delta-tungsten mononitride / PBEsol / atomic volume: 10.1 Å^3/atom [lab value: volume = 10.23 Å³/atom (diffraction)]
Ta3Nb4VN8 in #8 / PBEsol / atomic volume: 10.4 Å^3/atom
wurtzite InSb in P63mc / PET-OMat-S (machine-learned potential) / atomic volume: 36.5 Å^3/atom [lab value: InSb (F-43m): volume = 34.12 Å³/atom (diffraction)]
Sc3YIn2Ga3N9 in P31m / PBEsol / atomic volume: 11.2 Å^3/atom
NbNiSi in #216, (111) biaxial strain, ε = -1.5% / PBE / atomic volume: 15.0 Å^3/atom
Y6CoBr10 in #2, -3% uniaxial deformation along [100] / PET-OMat-S (machine-learned potential) / atomic volume: 32.2 Å^3/atom
ordered Ta0.5Nb0.5C in #166, (0001) biaxial strain, ε = +3.6% / PET-OMAD-S (machine-learned potential) / atomic volume: 11.4 Å^3/atom
Li6NBr3 in #87 / r²SCAN / atomic volume: 17.7 Å^3/atom [lab value: Li6NBr3 (Fm-3m): volume = 17.59 Å³/atom (diffraction)]
CuSnO2 in #99 / PBE+D3(BJ) / atomic volume: 15.1 Å^3/atom
WZ indium monoarsenide / r²SCAN / atomic volume: 28.5 Å^3/atom [lab value: InAs (F-43m): volume = 27.79 Å³/atom (diffraction)]
BaSrZr2O6 in #123, +1.6% uniaxial deformation along [001] / PBEsol / atomic volume: 14.5 Å^3/atom
HfTaC2 in #123 / optB88-vdW / atomic volume: 11.8 Å^3/atom
In3Ga2As2Sb3 in Cm, +0.75% uniaxial strain along [100] / PBEsol / atomic volume: 29.5 Å^3/atom
ZnPbO2 in P4mm, -1% uniaxial strain along [100] / rev-vdW-DF2 / atomic volume: 16.4 Å^3/atom
HfSi2O6 in #5 / LDA / atomic volume: 13.4 Å^3/atom
face-centered cubic Hg in Fm-3m / PBE (remark: doubtful) / atomic volume: 31.1 Å^3/atom [lab value: Hg (P21/c): volume = 45.13 Å³/atom (diffraction)]